Computed values

Task: estimate the r²SCAN+rVV10 result for the copper niobium oxide CuNb₃O₈ (#14).
Answer: calculated band gap 0.84 eV
Measurements on CuNb3O8 (P21/c) find a band gap of 1.3 eV (300 K).

Task: estimate the r²SCAN+rVV10, corrected for spin-orbit coupling result for the lead hafnium oxide PbHfO₃ (#55).
Answer: formation energy -2.75 eV per atom

Q: What does RPBE give for the potassium mercury tin sulfide K₂Hg₃Sn₂S₈ (#41)?
A: The formation energy is -0.47 eV per atom.

Task: estimate the r²SCANh result for alpha-KLuO₈W₂.
Answer: Debye temperature 318 K
In experiments on KLuO8W2 (C2/c), the Debye temperature is 303 K (calorimetric, T^3 term of the low-temperature heat capacity).

Q: What does vdW-DF2 give for the thallium tantalum sulfide Tl₃TaS₄ (#217)?
A: The formation energy is -0.90 eV per atom.

Task: estimate the r²SCAN+D4 result for Li₂SO₄·H₂O (#4).
Answer: calculated least direct gap 6.57 eV

Q: What does BLYP give for the lithium nitride LiN₃ (#12)?
A: The formation energy is -0.05 eV per atom.
When it is measured, the formation enthalpy is 10.8 kJ/mol (298 K).

Task: estimate the AM05 result for monoclinic O₄WZn.
Answer: isotropic shear modulus 49.6 GPa, isotropic Young's modulus 134 GPa, isotropic Poisson's ratio 0.348, elastic constant C11 224 GPa, elastic constant C12 99.4 GPa and elastic constant C13 116 GPa

Q: What does PBE give for matlockite-type BaClF (P4/nmm)?
A: The formation energy is -3.30 eV per atom.

Q: What does HSE06+D3 give for the potassium tantalum oxide KTaO₃ (#221) (remark: the highest of several)?
A: The LO phonon at Γ is 835 cm⁻¹.

Q: What does LDA give for the cesium holmium zinc telluride CsHoZnTe₃ (#63)?
A: The lattice constant a is 4.276 Å, the lattice constant b is 16.349 Å and the lattice constant c is 11.315 Å.
When it is measured, a = 4.376, b = 16.721, c = 11.582 Å (153 K, X-ray diffraction, on the paper's own axes).

Task: estimate the PBE0 result for tetragonal MoO₄Sr (remark: the highest polar mode's).
Answer: TO phonon at Γ 827 cm⁻¹

Q: What does vdW-DF-cx give for α-CoI₂ (#164)?
A: The magnetic moment is 0.33 μB per atom.

Q: What does HSE06+D3 give for CdI2-type Br₂Co (remark: D3 may have made this false; of the electrons alone, at long wavelengths)?
A: The refractive index is 2.04 and the birefringence is 0.200.

Task: estimate the revTPSS result for the silver telluride AgTe (#62) (remark: it relaxed far from the starting structure).
Answer: formation energy 0.00 eV per atom

Q: What does vdW-DF-cx give for CsCl-type AgY?
A: The formation energy is -0.36 eV per atom.
In the lab, it shows a formation enthalpy of -53.6 kJ/mol, or -0.278 eV/atom.

Q: What does r2SCAN give for zinc-blende CdTe (F-43m)?
A: The volume is 35.2 Å³ per atom.
In experiments on it, the volume is 34.01 Å³/atom (diffraction).

Task: estimate the revTPSS result for ZnCr2Se4 (Fd-3m).
Answer: magnetic moment 0.86 μB per atom
As measured, it has a saturation moment per atom of 0.82 μB (spinel, in a saturating field, 5 K, magnetometry).

Task: estimate the HSE06+D3 result for Ti4O7 (P-1).
Answer: lattice constant a 5.549 Å, lattice constant b 6.908 Å, lattice constant c 7.029 Å, cell angle α 64.36 degrees, cell angle β 71.38 degrees and cell angle γ 75.50 degrees
In the lab, it shows a = 5.593 Å (X-ray diffraction, on the paper's own axes).

Task: estimate the PBE result for Ba₂Ge₂O₈Ti (#35).
Answer: calculated least direct gap 3.81 eV

Q: What does G0W0 from PBE give for BiCsGeS₄ (#14) (structure relaxed with r2SCAN+rVV10)?
A: The calculated band gap is 2.77 eV.
Experimentally, BiCsGeS4 (monoclinic) has a band gap of 2.28 eV.

Q: What does RPBE give for SrGeO3 (Pm-3m)?
A: The lattice constant a is 3.892 Å.

Task: estimate the vdW-DF3-opt2 result for BaO₉Si₃Ti (#188).
Answer: bulk modulus 116 GPa
In experiments on BaO9Si3Ti (P-6c2), the bulk modulus is 117.9 GPa (benitoite, low-pressure hexagonal, single crystal, single-crystal X-ray diffraction compression).

Q: What does vdW-DF3-opt2 give for GdSi (Pnma) (remark: in its own antiferromagnetic order)?
A: The magnetic moment is 0.00 μB per atom.
Measurements on it find a saturation moment per atom of 3.65 μB (single crystal, in a saturating field, 4.2 K, pulsed-field magnetization up to 40 T).